Computed values

orthorhombic RbNa2H3 (space group Immm, #71), ε_[001] = -0.75%, uniaxial; r2SCAN0; volume per atom 18.1 A^3/atom
hexagonal Na3AgTe (space group P63/m, #176); SevenNet-l3i5 (machine-learned potential); volume per atom 30.1 A^3/atom
CaPdO3 (space group C2/m); MACE-MPA-0 (machine-learned potential); volume per atom 13.2 A^3/atom
rhombohedral Ni3B (space group R-3c, #167); HSE06; volume per atom 9.8 A^3/atom; vs measured: Ni3B (Pnma): volume 9.48 Å³/atom (293 K, diffraction)
rhombohedral ordered GaTe0.5Se0.5 (space group R3m, #160), +3% biaxial strain parallel to (0001); HSE06+D3; volume per atom 29.0 A^3/atom
Ti2InN (space group R3m); PBEsol; volume per atom 14.0 A^3/atom
monoclinic BiSbSeTe2 (space group C2/m, #12); r2SCAN+D3(BJ); volume per atom 32.0 A^3/atom
SrAuSb (space group Amm2); r²SCAN; volume per atom 28.7 A^3/atom; vs measured: SrAuSb (P63/mmc): volume 27.40 Å³/atom (diffraction)
MgCdO2 (space group R3m), +3.6% biaxial strain in the (0001) plane; PBEsol; volume per atom 14.6 A^3/atom
Ga2Te3 (space group I41md), -1.5% biaxial strain in the (001) plane; PET-MAD-S 1.6 (machine-learned potential); volume per atom 34.4 A^3/atom
tetragonal ordered InP0.6As0.4 (space group I-4m2, #119); r²SCAN; volume per atom 26.8 A^3/atom
monoclinic ClF (space group P21/c, #14), at 6 gigapascals; rVV10; volume per atom 14.8 A^3/atom
monoclinic CoSnSi (space group P21/m, #11); HSE06; volume per atom 15.3 A^3/atom
Rb2PdAs2 (space group Cmcm); r²SCAN; volume per atom 31.0 A^3/atom
LiFe2IO6 (space group R3); r²SCAN; volume per atom 11.4 A^3/atom
monoclinic ordered Si1.5Ge0.5C3 (space group Cm, #8), +1.5% biaxial strain parallel to (100); r²SCAN; volume per atom 10.4 A^3/atom